Computed values

Mg7ZnO8 in Cmmm, -0.75% uniaxial strain along [100] by LDA -> ΔE vs. the undeformed cell 0.578 meV atom⁻¹, uniaxial stress (tension positive) -2.473 GPa
ordered Sn$_{0.5}$Si$_{0.5}$O$_{2}$ in Cmmm by GW (G₀W₀@PBE) -> calculated energy gap 4.4 eV
Fe$_{2}$PBr in R$\bar{3}$m by WC -> magnetic moment 0.5 μ_B/atom
wurtzite Si$_{0.5}$Ge$_{0.5}$, +2.4% biaxial strain in the (10-10) plane by GFN1-xTB (tight binding) -> V/N 24 Å³/atom
TiCu intermetallic in P$\bar{6}$m2, -2.4% biaxial strain in the (0001) plane, other dimensions held by r²SCAN -> calculated energy gap 0.0 eV
CuGaS$_{2}$ (copper gallium sulfide) in P4/mmm, +3% uniaxial strain along [001] by r²SCAN -> DOS near E$_{F}$ (about ±0.2 eV) 0.384 states/eV per atom, mean Fermi speed 6.651 10⁵ m/s, ΔE vs. the undeformed cell 6.255 meV atom⁻¹, uniaxial stress (tension positive) 3.818 GPa
gallium oxide (Ga$_{3}$O$_{4}$) in Fd$\bar{3}$m, +1.6% uniaxial strain along [001] by r²SCAN -> DOS near E$_{F}$ (about ±0.4 eV) 0.204 states/eV per atom, ΔE vs. the undeformed cell 1.201 meV atom⁻¹, uniaxial stress (tension positive) 2.208 GPa
niobium tungsten silicide (NbWSi$_{2}$) in Pmmm, at 3 GPa by LDA -> V/N 14 Å³/atom
InSb (indium antimonide), at 2 GPa by r²SCAN (remark: without LO-TO splitting) -> top zone-centre optical mode 185 cm^-1 [measured: InSb (zincblende, F-43m) at ambient pressure: highest zone-centre phonon 179.6 cm⁻¹ (300 K, polarized micro-Raman)]
lanthanum gallium scandium oxide (LaGaSc$_{2}$O$_{6}$) in R3, -2.4% biaxial strain in the (10-10) plane by PBE (remark: doubtful) -> electron band mass 3.15 m_e
KH$_{2}$PO$_{3}$S in Cm, +1% biaxial strain in the (100) plane by PET-OMat-S+D3(BJ) (machine-learned potential) -> V/N 14 Å³/atom [measured: unstrained KH2PO3S (Cm): volume 14.40 Å³/atom (293 K, diffraction)]
InAlAsBi in Pmm2 by SCAN (remark: doubtful: it includes the strain energy of another functional's geometry) -> ΔE$_{f}$ -0.2 eV atom⁻¹
nickel titanium fluoride (NiTiF$_{6}$) in Fm$\bar{3}$m by WC -> V/N 14 Å³/atom
platinum palladium silicide (Pt$_{3}$PdSi$_{4}$) in Pm by PBE -> V/N 15 Å³/atom
gallium aluminum arsenide (Ga$_{2}$Al$_{5}$As$_{7}$) in C2, +3% biaxial strain in the (100) plane by PBEsol -> harmonic average of the effective mass of holes over crystal directions 0.159 m_e, ΔE vs. the undeformed cell 14.16 meV atom⁻¹, average in-plane normal stress (+ tensile, − compressive) 3.246 GPa
barium chromium antimonide (BaCrSb$_{2}$) in I4/mmm by SevenNet-0 (machine-learned potential) -> V/N 30 Å³/atom